Computed values

delafossite CuInO2 (R-3m) / optB88-vdW (remark: without LO-TO splitting) / highest phonon wavenumber at q = 0 (without LO–TO splitting) 637 1/cm [experiment: highest zone-centre phonon = 678 cm⁻¹ (3-layer polytype, powder, Raman)]
spinel CuRh₂S₄ (Fd-3m) / RPBE / compressional wave velocity v_p 5.12 km/s / transverse speed of sound 2.46 km/s / Debye temp. 316 K
YGG (Y₃Ga₅O₁₂) / PBE+D3 / compressional wave velocity v_p 6.89 km/s / transverse speed of sound 3.79 km/s / Debye temp. 554 K [experiment: Debye temperature = 585 K (garnet, from elastic constants)]
bismuthinite (Bi₂S₃) / LDA (remark: the highest of several in any direction) / ω_LO(q → 0) 291 1/cm
Cl1 Li1 O4 (Pnma) / MACE-MPA-0 (a learned potential that was trained on PBE), at its own relaxed structure and not DFT's / average volume per atom 12.8 A^3/atom [experiment: volume = 11.91 Å³/atom (173 K, diffraction)]
Ta4AlC3 (P63/mmc) / AM05 / K_0 252 GPa [experiment: bulk modulus = 261 GPa (powder, anvil cell compression)]
fergusonite SmNbO₄ / PBE0 / ε_∞ 4.18
Lu5 Si3 (P6₃/mcm) / r²SCAN0 / ΔH_f -0.78 eV/atom
gahnite (ZnAl₂O₄), on the r2SCAN structure / G0W0 from HSE06 / calculated minimum direct energy gap 7.60 eV
YB6 (Pm-3m) / rVV10 / unit-cell parameter a 4.101 Å [experiment: a = 4.113 Å (cubic, CsCl type)]
tetragonal BaMoO₄ / HSE06+D3 (remark: the highest of several in any direction) / ω_LO(q → 0) 946 1/cm
phase II CsNO₃ / HSEsol / unit-cell parameter a 10.801 Å / length of lattice vector c 7.648 Å [experiment: a = 10.95, c = 7.8 Å (diffraction)]
Bi2 I4 O13 (P2₁2₁2₁), on the r2SCAN structure / G0W0 from HSE06 / calculated band-gap energy 5.41 eV
rutile NiF2 (P42/mnm) / B3LYP / Debye temp. 463 K [experiment: Debye temperature = 461.9 K (rutile, 300 K, from elastic constants, from Hill average sound velocities at room temperature, ultrasonic pulse)]
NaCl-type GdAs / r2SCAN / cohesive energy E_coh 5.19 eV/atom
hcp Tm / r²SCANh (remark: 4f moments left out) / net magnetization 0.68 μ_B/atom [experiment: saturation moment per atom = 7.1 μB (hcp)]
dolerophanite (Cu₂O(SO₄)) / HSE06 / calculated minimum direct energy gap 3.48 eV
Ge1 O4 Zn2 (R-3) / LAK / unit-cell parameter a 14.383 Å / length of lattice vector c 9.633 Å [experiment: a = 14.233, c = 9.526 Å (undoped, XRD Rietveld refinement)]
vacancy-ordered double perovskite Cs₂TeBr₆ / revPBE+D3 / ΔH_f -1.14 eV/atom
Ba1 Ho2 O5 Zn1 (Pnma) / r²SCAN+D4 (remark: 4f levels left out) / calculated minimum direct energy gap 3.65 eV
Co2FeGa (Fm-3m) / r²SCAN+rVV10 / ΔH_f -0.27 eV/atom [experiment: formation enthalpy = -103 kJ/mol (give or take 0.027, at 298 K, by direct synthesis calorimetry)]
Bi2 Br9 Cs3 (P-3m1) / AM05 / average volume per atom 41.2 A^3/atom [experiment: volume = 38.79 Å³/atom (diffraction)]
HgCl (I4/mmm) / RPBE (remark: it relaxed far from the starting structure; the highest of several in any direction) / ω_LO(q → 0) 303 1/cm
Cs₂AgBiBr₆ double perovskite / r²SCAN+rVV10 / K_0 28 GPa [experiment: bulk modulus = 27.3 GPa]